Calculated properties

compound; symmetry; case; functional; volume [Å³/atom]; measured
CuNb₂Sb₃; P-4m2; -0.75% strain applied along the [001] axis; rev-vdW-DF2; 19.8; -
FeInRh₂; P4/mmm; -; r²SCAN; 14.9; -
NbO₆Pb₂Zr; R3m; -; rSCAN; 14.2; -
CuIrPt₂; Pmmm; -; PET-OMat-S (machine-learned potential); 14.5; -
B₂GaN₂P; I-4m2; -; PBEsol+D3; 9.6; -
Ta2WO8; Cm; -; HISS; 13.6; -
NPtV₃; Pm-3m; -; SevenNet-0 (machine-learned potential); 12.5; -
hcp Mg; P6₃/mmc; -; PBEsol; 22.5; volume = 23.79 Å³/atom (diffraction)
PPtSr; P6₃/mmc; -; PBEsol; 21.5; -
Ba2Au2Sn; Immm; +3% biaxial strain in the (100) plane; HSE06; 31.4; -
Ba₂ClO₃Sc; P4/nmm; -; PBEsol; 18.2; -
RuPSe; P21/c; +1.5% biaxial strain in the (001) plane; PET-OMat-S (machine-learned potential); 17.0; -
Hg₂S₂Te₃Zn₃; Imm2; -; BEEF-vdW; 28.9; -
Al₃Hg₃O₂SSb₃; Cm; -; SevenNet-l3i5 (machine-learned potential); 27.3; -
MnNb₄; I4/m; (001)-plane biaxial strain: +1%; PET-MAD-S 1.6 (machine-learned potential); 16.8; -
HfN₄Ti₂V; Cmmm; -; TM; 9.8; -